Calculated properties

VIr7 [Fm-3m] | PBEsol+DMFT | long-time d-shell moment in the paramagnet (maximum over sites) 0.239 μB | largest instantaneous d-electron local moment 1.891 μB | mass enhancement m*/m 1.062
Mg3Ga2O6 [R3m], -2.4% biaxial strain in the (0001) plane, other dimensions held | DFT-r2SCAN | static k value 9.5
CdHg2ZnS4 [Cm] | DFT-r2SCAN | lowest optical phonon frequency at Γ (imaginary shown as negative) 20.70 cm⁻¹
MoAl2 [Cmcm] | TM | mean density of states in a window of roughly ±0.2 eV centred on EF 0.292 states/eV per atom
K2PtS2 [Immm] | AM05 | mean atomic volume 24.2 A^3/atom [experimental value: volume = 23.82 Å³/atom (diffraction)]
BaPdSi3 [I4mm] | mBEEF | formation energy per atom -0.45 eV atom⁻¹
CuAgBi [P63mc] | PET-OMAD-S (machine-learned potential) (remark: doubtful: it relaxed to a cell whose proportions differ from the given one's by over 8%) | bulk modulus K 50 GPa
Cs2KRhH6 [Fm-3m] | DFT-r2SCAN | formation energy per atom -0.39 eV atom⁻¹
GeSiN2O [Cc], on the lattice of TiSiN2O | SCAN0 | calculated bandgap energy 5.57 eV
Bi2ScAlO6 [R3], +0.75% biaxial strain in the (0001) plane | r2SCAN+D3(BJ) | calculated minimum direct energy gap 3.493 eV
La3ScS6 [P3m1] | DFT-r2SCAN | static k value 23.3
Ti5AgAl4 [P4/mmm] | PET-MAD-S 1.6 (machine-learned potential) | bulk modulus K 111 GPa